DFT results

LDA gives cubic scandium(III) nitride (pressurized to 6 GPa) a density of states N(E) averaged over approximately E_F ± 0.2 eV of 0.039 states/eV per atom.
As measured, CdSe (P63mc) at ambient pressure has a volume of 28.05 Å³/atom (diffraction). PBEsol predicts that zinc-blende cadmium(II) selenide (#216) (pressurized to 1 GPa) has a V/N of 27.6 Å³ per atom.
HSE06@PBE predicts that Cd2PbS3 (#119) (at the lattice parameters of Cd2HgS3) has a calculated band gap of 1.82 eV.
PBEsol gives In4P3Sb (#215) a bulk modulus of 59 GPa.
PET-OMat-S (machine-learned potential) predicts that NiRu (#166) has a V/N of 12.5 Å³ per atom.
In the lab, ScCu (Pm-3m) shows a volume of 17.26 Å³/atom (diffraction). MACE-MPA-0 (machine-learned potential) gives B2 ScCu (Pm-3m) a V/N of 17.3 Å³ per atom.
Measurements on unstrained ZnO (P63mc) find a volume of 11.90 Å³/atom (293 K, diffraction). PBE predicts that wurtzite ZnO (P63mc) (+1.5% biaxial strain in the (0001) plane) has a V/N of 12.6 Å³ per atom.
optB88-vdW predicts that HfIr3 (Pm-3m) has a density of states N(E) averaged over approximately E_F ± 0.2 eV of 0.742 states/eV per atom and an average Fermi velocity of 4.869 10⁵ m/s.
PBEsol predicts that Ru2Pt (#164) has a V/N of 13.9 Å³ per atom.
As measured, ZnS (zincblende, F-43m) at ambient pressure has a hole mass of 0.59 m_e (300 K). rSCAN predicts that zinc-blende ZnS (pressurized to 7.5 GPa) has an orientationally averaged effective hole mass (harmonic average) of 0.398 m₀.
PBE0@PBE gives Rb6TeSe2 (#71) a calculated band gap of 3.39 eV.
PET-MAD-S 1.6 (machine-learned potential) gives blue gold (AuIn2) (+1% strain applied along the [110] axis) a strain energy per atom of 0.274 meV/atom and a stress along the uniaxial loading direction (positive for tension) of 0.400 GPa.
MACE-MPA-0 (machine-learned potential) gives TaVN2 (#187) a polycrystalline shear modulus in the Voigt-Reuss-Hill approximation of 104.9 GPa, a Young's modulus E in the Hill approximation of 276.9 GPa, an elastic stiffness constant C11 of 456.4 GPa, an elastic stiffness constant C12 of 178.6 GPa, an elastic stiffness constant C13 of 125.6 GPa and an elastic stiffness constant C33 of 529.7 GPa.
PET-OMat-S (machine-learned potential) gives β1-Cu3Al ((001)-plane biaxial strain: +0.8%) a V/N of 12.4 Å³ per atom.
PBEsol gives IrPtNiAl3 (#99) an E_form of -0.84 eV/atom.
In experiments on ScPd2Ga (Fm-3m), a = 6.346 Å (diffraction). PBEsol predicts that Heusler ScPd2Ga has a cell length a of 6.296 Å, a crystal density of 8.716 g/cc and an average distance from each atom to its closest neighbor of 2.726 Å.
When Zn (hcp, P63/mmc) at ambient pressure is measured, a = 2.66, c = 4.94 Å (298 K). When Zn (hexagonal, P63/mmc) at ambient pressure is measured, the density is 7.133 g/cm³ (293 K). PBEsol gives hcp zinc metal (#194) (pressurized to 20 GPa) a cell length a of 2.585 Å, a lattice parameter c of 4.151 Å, a crystal density of 9.042 g/cc, an average distance from each atom to its closest neighbor of 2.556 Å, a distance from zinc to the closest atom in its first coordination shell of 2.556 Å and a longest Zn bond length in the first coordination shell of 2.585 Å.
Measurements on KBr (Fm-3m) find a highest zone-centre phonon of 115 cm⁻¹ (film, far-infrared transmission). PBEsol gives rock-salt KBr (Fm-3m) (remark: without LO-TO splitting) a highest Γ-point phonon frequency of 115 cm-1.
As measured, LaAl2 (Fd-3m) has a = 8.18 Å (C15 (Cu2Mg type), diffraction) and a density of 4.74 g/cm³ (X-ray density). PBEsol predicts that cubic Laves phase lanthanum dialuminide has a cell length a of 8.059 Å, a crystal density of 4.896 g/cc and an average distance from each atom to its closest neighbor of 3.013 Å.
As measured, K3Sb (Fm-3m) has a band gap of 1.4 eV (cubic, p-type photocathode). HSE06@PBE predicts that cubic K3Sb (Fm-3m) has a calculated band gap of 1.54 eV.
PBEsol predicts that B3PN2 (#44) has a CBM effective mass of 0.29 m₀.
HSE06@PBE gives potassium tetrafluoridobromate(III) (#140) a calculated lowest direct bandgap of 5.040 eV.
Measurements on HfN (Fm-3m) find a plasma energy of 8.01 eV (film, 295 K, Drude-Lorentz fit to published optical spectra). PBEsol predicts that rock-salt hafnium(III) nitride (pressurized to 1.5 GPa) has a density of states N(E) averaged over approximately E_F ± 0.2 eV of 0.301 states/eV per atom, an average Fermi velocity of 11.00 10⁵ m/s, a polarization-averaged intraband plasma energy of 9.354 eV and a product of resistivity and electron mean free path, averaged over directions of 6.484 10⁻¹⁶ Ω m².
PBEsol gives GaAlSb2 (P3m1) (remark: doubtful: the gap is so narrow that the bands may be crossed or inverted) a calculated lowest direct bandgap of 0.144 eV.